DFT results

Within SevenNet-0 (machine-learned potential), TlSe-type InTlTe₂ (I4/mcm) (remark: doubtful: it relaxed to a cell whose proportions differ from the given one's by over 8%) is found to have a mean atomic volume of 30.6 Å³ per atom. Experimentally, it has a volume of 32.28 Å³/atom (diffraction). tetragonal Co₂NiSi₆ (I4/mmm) was studied in r2SCAN, where its mean atomic volume equals 12.6 Å³ per atom. Within MACE-MPA-0 (machine-learned potential), monoclinic ordered InP₀.₅Sb₀.₅ (Cm) is found to have a mean atomic volume of 31.1 Å³ per atom. Within PBEsol, orthorhombic InGaZnO₄ (Imma) is found to have a mean atomic volume of 11.6 Å³ per atom. Y2Al3SnSi (Cm) was studied in PBEsol, where its mean atomic volume equals 20.4 Å³ per atom. cubic CaTiO₃ (Pm3̄m) was studied in AM05+U, where its mean atomic volume equals 11.6 Å³ per atom. In the lab, CaTiO3 (Pnma) shows a volume of 11.17 Å³/atom (diffraction). Within PBEsol, cubic ZnGeFe₄O₈ (F4̄3m) is found to have a mean atomic volume of 10.5 Å³ per atom. Within r2SCAN, hexagonal Na₂ThF₆ (P6̄2m) is found to have a mean atomic volume of 13.0 Å³ per atom. monoclinic Ta₂Nb₃WC₆ (C2/m) was studied in PET-OMAD-S (machine-learned potential), where its mean atomic volume equals 10.9 Å³ per atom. monoclinic KCrSb₂S₇ (C2) was studied in MACE-MPA-0 (machine-learned potential), where its mean atomic volume equals 30.7 Å³ per atom. Within LDA, wurtzite AlP (P63mc) is found to have a mean atomic volume of 20.2 Å³ per atom. Within SevenNet-l3i5 (machine-learned potential), cubic VFeCoAl (F4̄3m) is found to have a mean atomic volume of 11.8 Å³ per atom. rhombohedral RhAl (R3̄m) was studied in rVV10, where its mean atomic volume equals 13.8 Å³ per atom. tetragonal TaAs (I4₁md) was studied in PBEsol, where its mean atomic volume equals 17.1 Å³ per atom. Within WC, rock-salt SnSe (Fm3̄m) is found to have a mean atomic volume of 26.2 Å³ per atom. Experimentally, it has a volume of 27.27 Å³/atom (diffraction). LiInO2 (I41/amd) was studied in r2SCAN, where its mean atomic volume equals 10.9 Å³ per atom. Cd2MgZnTe4 (I-4) was studied in PBEsol, where its mean atomic volume equals 32.1 Å³ per atom. Within SevenNet-0+D3(BJ) (machine-learned potential), triclinic ordered Si₀.₅Ge₁.₅N₂O (P1) is found to have a mean atomic volume of 13.3 Å³ per atom. tetragonal SrPd₂Ge₂ (I4/mmm) was studied in MACE-MPA-0 (machine-learned potential), where its mean atomic volume equals 20.4 Å³ per atom. Within r2SCAN+D3(BJ)-ATM, tetragonal ordered SrZr₀.₅Ti₀.₅O₃ (I4/m) is found to have a mean atomic volume of 12.8 Å³ per atom. Within PBEsol, monoclinic BAlAsSb (Cm) is found to have a mean atomic volume of 20.6 Å³ per atom. Within LDA, cubic Ga₄P₃N (P4̄3m) is found to have a mean atomic volume of 17.3 Å³ per atom. Within PET-OMAD-S (machine-learned potential), orthorhombic Ni₃Sn (Pmmn) is found to have a mean atomic volume of 12.4 Å³ per atom. In experiments on Ni3Sn (Fm-3m), the volume is 13.37 Å³/atom (diffraction). rhombohedral LiOsO₃ (R3̄c) was studied in SevenNet-0 (machine-learned potential), where its mean atomic volume equals 10.2 Å³ per atom.